## Sc3AsSe2Br2 (Immm)
HSE06+D3 results
calculated band gap: 0.99 eV

## rock-salt CsF (Fm-3m), start: r²SCAN
GW (G₀W₀@r2SCAN) results
calculated band gap: 9.05 eV
lab value: band gap 9.8 eV (rock salt, mostly low-temperature values)

## Cs3Pb2Br2Cl5 (I4/mmm)
HSE results
calculated band gap: 3.06 eV

## cubic perovskite CsCaBr3 (Pm-3m)
DD-r2SCANH with spin-orbit coupling results
calculated band gap: 7.29 eV

## AgRb2As (Cmcm)
r2SCAN+rVV10 results
calculated band gap: 1.44 eV

## SrLiSb (Pnma)
HSE results
calculated band gap: 1.19 eV

## CdPb3Te4 (Pm-3m)
HSE06 with spin-orbit coupling results
calculated band gap: 0.00 eV

## Sn2CsBr5 (Ima2)
r2SCAN+rVV10 results
calculated band gap: 2.72 eV
lab value: Sn2CsBr5 (I4/mcm): optical gap 3.3 eV (powder, diffuse reflectance)

## Ga2ZnSiN4 (I-42m)
HSE results
calculated band gap: 3.94 eV

## LuSbO3 (R-3)
r2SCAN+rVV10 results
calculated band gap: 3.35 eV

## MoNbCsO6 (Ima2)
DD-r2SCANH with spin-orbit coupling results
calculated band gap: 4.09 eV

## GaIBr2Cl2 (P2/c)
HSE results
calculated band gap: 2.91 eV

## SnCaN2 (Pna21)
HSE results
calculated band gap: 2.47 eV
lab value: SnCaN2 (R-3m): band gap 2.3 eV (UV-vis diffuse reflectance)

## SnAs2O6 (P-31m)
HSE results
calculated band gap: 3.04 eV

## ordered In0.5Ga0.5S (R3m), start: r²SCAN
GW (G₀W₀@r2SCAN) results
calculated band gap: 2.28 eV

## AlAgI4 (I41/a)
HSE results
calculated band gap: 3.75 eV

## InSiTe3 (R-3)
DD-r2SCANH with spin-orbit coupling results
calculated band gap: 1.07 eV

## antiperovskite Li3HSe
HSE results
calculated band gap: 4.46 eV

## Tc5Pt4B3 (P3m1)
r²SCAN results
calculated band gap: 0.00 eV

## Rb2TlI3 (P-3m1)
HSE results
calculated band gap: 3.94 eV

## sodium thioarsenite (Na3AsS3) (R3c)
r²SCAN results
calculated band gap: 2.50 eV

## Nb5KO13 (Pbcm)
HSE results
calculated band gap: 3.98 eV

## ClO2PF6 (Cmm2)
HSE results
calculated band gap: 3.76 eV

## InCsSiF6 (F-43m)
HSE results
calculated band gap: 5.91 eV